Calculated properties

Formula, Space group, Case, Theory, Remark, Calculated minimum direct energy gap [eV], experiment
Al2AsSb, P-4m2, -, DFT (PBE), -, 0.690, -
SSb2Se2, P3m1, at 3 GPa, PBE+D3(BJ), -, 0.304, "SSb2Se2 (alloy, Pnma): band gap = 1.25 eV (nanostructure, optical absorption)"
BiCdPSn, R3m, on the lattice of CdSnPSb, DFT (r2SCAN), -, 0.157, -
Mg5O6Zn, C2/m, -3% biaxial strain in the (001) plane, DFT (PBE), -, 3.938, -
Pb2SnTiO6, Pmm2, -, AM05, -, 1.855, -
Mo2S3Se, P3m1, -1% uniaxial strain along [0001], GW (G₀W₀@PBE), doubtful, 1.813, -
Ga4N3P, Pmm2, -, hybrid DFT (HSE06), "doubtful: the step to a band edge, which was taken from another method's bands, may not hold here", 1.460, -
GeSnTe2, R3m, +2% biaxial strain in the (0001) plane, DFT (PBE), -, 0.310, -
O4SiSn, Cmmm, -1.6% biaxial strain in the (100) plane, HSE06@PBE, -, 3.928, -
Al2SSe, P-6m2, -, GW (G₀W₀@PBE), -, 3.440, -
cubic lanthanum aluminium oxide, Pm-3m, +0.75% biaxial strain in the (001) plane, hybrid DFT (HSE06), -, 4.934, "unstrained LaAlO3 (R-3c): band gap = 5.6 eV (single crystal, optical measurement)"
LuSiGeNbO8, I-4m2, -, DFT (PBE), -, 3.209, -
Ge2S5SbSc, P3m1, -, rVV10, -, 0.887, -
ceria (ceric oxide), -, +1.5% biaxial strain in the (111) plane, PBE+SOC, -, 1.906, "unstrained CeO2 (cubic fluorite, Fm-3m): smallest direct gap = 3.27 eV (powder, UV-vis absorption)"
Br4ORb6, R-3c, -, HSE06@PBE, -, 3.063, -
hexagonal gallium monosulfide, -, "-2.25% biaxial strain in the (0001) plane, other dimensions held", HSE06@PBE, -, 3.089, "unstrained GaS (hexagonal, P63/mmc): smallest direct gap = 3.05 eV"
lithium gallium disulfide (LiGaS2), P-3m1, +3% biaxial strain in the (0001) plane, GW (G₀W₀@PBE), -, 3.051, "LiGaS2 (Pna21): optical gap = 4.02 eV (at 80 K, from a Tauc plot of absorption, on a single crystal)"
GeHfO8SiZr, I-4, -, HSE06@PBE, -, 6.279, -
S2Se4Sn3, -, "atomically thin sheet, -2% uniaxial strain in its plane, at right angles to a shortest lattice vector", HSE06@PBE, -, 2.047, -
CaMg2Bi2, P-3m1, -, hybrid DFT (HSE06), -, 1.061, -
InGaO2, -, sheet, GLLB-SC, -, 2.540, -
GeN2Si, R3m, "+2% biaxial strain in the (0001) plane, other dimensions held", r²SCAN+D3(BJ), -, 2.464, -
GeO6Ti2Zn, R3, "-3% biaxial strain in the (0001) plane, other dimensions held", mBJ, -, 1.619, -
rock-salt LiCl, Fm-3m, -, HSE06@PBE, -, 7.549, "band gap = 9.4 eV (rock salt, mostly low-temperature values)"
Al2BiLaO6, P4/mmm, -, DFT (PBEsol), -, 3.085, -
Bi2OSe2, P4/nmm, -, HSE06@PBE, -, 1.016, -
K3Cl2Br, I4/mmm, +2% uniaxial strain along [110], HSE06@PBE, -, 5.919, -
NbSe5Ta, Cm, +1.5% uniaxial strain along [001], HSE06@PBE, -, 1.331, -
olivine-type magnesium thioaluminate, -, -, HSE06@PBE, -, 4.060, "band gap = 4.33 eV (single crystal, 13 K, optical absorption)"
La2ScAlO6, R-3, -, r²SCAN+rVV10, -, 4.923, -
BaSrGa2As2, Pm, -, DFT (r2SCAN), -, 0.845, -
GeO8SiSn2, Cmm2, "-3.6% biaxial strain in the (010) plane, other dimensions held", HSE06@PBE, -, 4.290, -